Calculated properties

LDA predicts that γ-Si<sub>3</sub>N<sub>4</sub> [Fd-3m, No. 227] (remark: doubtful: it includes the strain energy of another functional's geometry) has an energy relative to the P31c phase of 49.66 meV atom⁻¹.
GGA-PBE gives cubic CsPbF<sub>3</sub> an electron effective mass of 0.42 m₀.
optB88-vdW gives MoPI [P-6m2, No. 187] a magnetic moment of 0.32 μ_B/atom.
GGA-PBEsol predicts that K<sub>2</sub>MnF<sub>6</sub> [Fm-3m, No. 225] has a mean atomic volume of 15.0 Å³ per atom.
GGA-PBE gives ordered Ge<sub>0.875</sub>Sn<sub>0.125</sub> [P3m1, No. 156] (+1.5% (0001) biaxial strain) (remark: without LO-TO splitting) a highest Γ-point phonon frequency of 264 cm-1. When Ge0.875Sn0.125 (alloy, diamond cubic, biaxially strained, Fd-3m) is measured, the highest zone-centre phonon is 295 cm⁻¹ (film, 125 K, Raman spectroscopy).
mBJ gives ScGa<sub>4</sub>Al<sub>3</sub>N<sub>8</sub> [Pm, No. 6] (uniaxial [100] strain of -2%) a hole eff. mass (directional harmonic avg.) of 0.847 m₀.
PBEsol+SOC predicts that CsCl-type KI (remark: doubtful) has a hole eff. mass (directional harmonic avg.) of 0.857 m₀.
PET-OMat-S (machine-learned potential) predicts that HfNiSi<sub>2</sub> [P4/mmm, No. 123] (remark: without LO-TO splitting) has a highest Γ-point phonon frequency of 330 cm-1.
LDA predicts that GaVO<sub>2</sub>Se<sub>2</sub> [P-6m2, No. 187] (remark: doubtful) has a DOS within ~0.2 eV of E<sub>F</sub> of 0.485 states/eV per atom.
LDA predicts that ZrW<sub>2</sub>TiSi<sub>4</sub> [Pmm2, No. 25] (+0.5% (100) biaxial strain) has a length of lattice vector a of 2.961 angstrom, a cell parameter along the b axis of 7.996 angstrom, a c-axis lattice parameter of 5.153 angstrom, a crystallographic density D<sub>x</sub> of 8.426 g cm⁻³, a mean nearest-neighbour (NN) spacing of 2.579 angstrom and a shortest center-to-vertex distance in the Zr coordination polyhedron of 2.728 angstrom.
r²SCAN predicts that delafossite CuInO<sub>2</sub> (+0.75% (0001) biaxial strain) has a ΔE vs. the undeformed cell of 0.991 meV atom⁻¹ and a mean biaxial stress (tension positive) of 1.504 GPa.
GGA-PBEsol predicts that gamma′-AlNi<sub>3</sub> has a mean atomic volume of 10.9 Å³ per atom.
PBE+U predicts that CsHgFeF<sub>6</sub> [Imma, No. 74] has a length of lattice vector a of 7.815 angstrom, a cell parameter along the b axis of 7.830 angstrom and a c-axis lattice parameter of 10.82 angstrom.
GGA-PBE gives SnGe [F-43m] (at 4.5 GPa) a length of lattice vector a of 6.044 angstrom, a crystallographic density D<sub>x</sub> of 5.758 g cm⁻³, a mean nearest-neighbour (NN) spacing of 2.617 angstrom, a shortest center-to-vertex distance in the Sn coordination polyhedron of 2.617 angstrom, a maximum distance from Sn to its first-shell neighbors of 2.617 angstrom and a dilatation ΔV/V of -7.854 %.
RPBE gives rock-salt ScN (uniaxial [001] strain of +2%) a ΔE vs. the undeformed cell of 4.021 meV atom⁻¹ and a uniaxial stress (tension positive) of 5.481 GPa.
rev-vdW-DF2 gives Mo<sub>2</sub>SSe<sub>2</sub>Te [P3m1, No. 156] (+1% (0001) biaxial strain) a mean atomic volume of 21.2 Å³ per atom.
GGA-PBE gives AuIn [R-3m] (remark: doubtful: it relaxed to a cell whose proportions differ from the given one's by over 8%) a mean atomic volume of 22.3 Å³ per atom.
GGA-PBE gives Mg<sub>4</sub>ZnS<sub>2</sub>Te<sub>3</sub> [R3m, No. 160] a hole eff. mass (directional harmonic avg.) of 0.371 m₀.
GGA-PBEsol gives ordered Ba<sub>0.75</sub>Sr<sub>0.25</sub>Si<sub>2</sub> [Cmmm, No. 65] (-0.8% (001) biaxial strain) a maximum distance from Sr to its first-shell neighbors of 3.402 angstrom and a relative change in the (001) interplanar spacing of 0.589 %.
GFN1-xTB (tight binding) predicts that In<sub>6</sub>PAs<sub>5</sub> [Cm, No. 8] has a mean atomic volume of 27.8 Å³ per atom.
GGA-PBEsol gives Sc<sub>2</sub>InGaO<sub>6</sub> [R3, No. 146] (uniaxial [0001] strain of -3%) an electron effective mass of 0.39 m₀.
r²SCAN+D3(BJ) predicts that CuSn<sub>3</sub>O<sub>4</sub> [Fmm2, No. 42] (remark: doubtful) has an electron effective mass of 1.63 m₀.
r²SCAN gives Sr2TiRuO6 [P4/mmm] (+1.2% biaxial strain in the (100) plane) a magnetic moment of 0.20 μ_B/atom.
GGA-PBE gives karrooite (MgTi<sub>2</sub>O<sub>5</sub>) [Cmcm, No. 63] (+2% (001) biaxial strain) a length of lattice vector a of 3.828 angstrom, a cell parameter along the b axis of 10.01 angstrom, a c-axis lattice parameter of 9.978 angstrom, a crystallographic density D<sub>x</sub> of 3.474 g cm⁻³, a mean nearest-neighbour (NN) spacing of 1.921 angstrom and a shortest center-to-vertex distance in the Mg coordination polyhedron of 2.048 angstrom. As measured, MgTi2O5 (Cmcm) has a = 3.739, b = 9.719, c = 10.016 Å (powder XRD, on the paper's own axes). As measured, unstrained MgTi2O5 (Cmcm) has a density of 3.58 g/cm³.